Calculated properties

According to rMGGAC, RbMgCrF6 (P312, No. 149) has a maximum site-projected spin moment of 2.862 μB.
According to HSE, Ca2LaRuO6 (C2/m, No. 12) has a maximum site-projected spin moment of 2.232 μB.
At the GGA-PBEsol level, nickel selenite (Pnma, No. 62) (remark: not the ground state) shows a maximum site-projected spin moment of 1.580 μB. In the lab, it shows an ordered moment of 2.11 μB (perovskite, for Ni, 2.3 K, neutron powder diffraction).
According to mBEEF, Rb2MnFeC6N6 (Fm-3m, No. 225) (at the lattice parameters of Cs2MnFeC6N6) (remark: doubtful: a control may not isolate what it is meant to, or may not be quite as described) has a maximum site-projected spin moment of 4.433 μB.
At the N12 level, MgAg2MnO4 (P2/m, No. 10) (-2.25% (001) biaxial strain) shows a maximum site-projected spin moment of 2.621 μB, an elastic strain energy of 10.70 meV per atom and a direction-averaged in-plane stress σip (positive for tension) of -6.487 GPa.
At the GGA-PBEsol level, RuIr2Co2 (P-3m1, No. 164) (parallel (FM) spin order) shows a maximum site-projected spin moment of 1.620 μB, an average DOS within approximately ±0.4 eV of the Fermi level of 1.006 states/eV per atom and a spin polarisation in the vicinity of the Fermi level of -15.49 %.
At the SCAN level, manganese dioxide (Pnnm, No. 58) shows a maximum site-projected spin moment of 2.590 μB. As measured, MnO2 (P42/mnm) has an ordered moment of 2.34 μB (for Mn).
At the LAK level, MnPtSe4 (C2/m, No. 12) shows a maximum site-projected spin moment of 3.527 μB.